Computed values

formula, symmetry, case, experiment, theory, remark, result
Lu2NBi, "P4/nmm, no. 129", -, -, r²SCAN, -, lattice constant a 4.436 Å; lattice constant c 8.894 Å; density 10.87 g/cm³; mean distance to the nearest neighbour 2.449 Å; mean distance from Lu to its nearest neighbour 2.243 Å
PdSnSe3, "C2/m, no. 12", "neutral vacant tin site, 30-atom cell", -, GGA-PBEsol, doubtful, calculated widest gap near the Fermi level 0.479 eV; calculated gap between filled and empty levels 0.000 eV
SrMg2Au4Al, R-3m, -, -, GGA-PBEsol, -, density of states within about 0.4 eV of the Fermi level 0.350 states/eV per atom
Co5Ga3Sn2, "P2_1/m, no. 11", "neutral tin interstitial, 40-atom cell, from the pure elements", -, BEEF-vdW, doubtful: it includes the strain energy of another functional's geometry, formation energy 2.29 eV
Sc3In2GaN6, "Amm2, no. 38", "neutral vacant scandium site (site 3 of 3), 24-atom cell", -, N12-SX, doubtful, net spin moment of the cell 3 μB; largest spin moment on one atom 0.509 μB
Ti5Pt3, "Cmmm, no. 65", -, -, r²SCAN, -, density of states within about 0.4 eV of the Fermi level 1.155 states/eV per atom
Sn2TeS6, "P-31m, no. 162", "atomically thin sheet, 2 layers", -, r²SCAN+D3(BJ), -, electron affinity 4.98 eV
Ni5Ag3, "Fmmm, no. 69", -, -, GGA-PBEsol, -, calculated band gap 0.00 eV
Y5InTe4, -, "film with its surfaces parallel to the (001) planes, about 9 Å thick (on the ordered crystal's own axes), with Tl for the outermost In", -, BEEF-vdW, -, density of states within about 0.2 eV of the Fermi level 0.440 states/eV per atom
(11-20) BaGeAs surface, "P-6m2, no. 187", 13.7 Å film, -, HSE, -, calculated band gap 0.00 eV
Zn2TiO4, P4322, "Ga substituting for Ti, 1 in 4", -, HSE, doubtful: it includes the strain energy of another functional's geometry, substitution energy 6.43 eV
Sc4SnN2S, "P-6m2, no. 187", "neutral vacant nitrogen site, 32-atom cell, from the pure elements", -, r²SCAN, -, formation energy 5.08 eV
Mn3Pt, "Pm-3m, no. 221", -, "Mn3Pt (cubic L1_2, Pm-3m): band gap 0 eV (metallic, no gap)", PBEsol+DMFT, -, calculated band gap 0.00 eV
TiNiC, "P-62m, no. 189", "neutral vacant carbon site (next to 3 Ni and 6 Ti), 27-atom cell, from the pure elements", -, MACE-MPA-0 (machine-learned potential), -, formation energy 1.19 eV
CsBeBr3, "Cmc2_1, no. 36", "substitutional tellurium impurity at the bromine site (next to 2 Be), 1 in 18", -, r²SCAN, -, lattice constant a 7.542 Å; lattice constant b 14.71 Å; lattice constant c 6.327 Å; mean distance from the doped site to its 2 nearest neighbours 2.449 Å; change in volume per atom 3.334 %
YSnSe2O, "P4/nmm, no. 129", "neutral selenium on the tin site, 30-atom cell", -, HISS, doubtful, density of states within about 0.4 eV of the Fermi level 0.140 states/eV per atom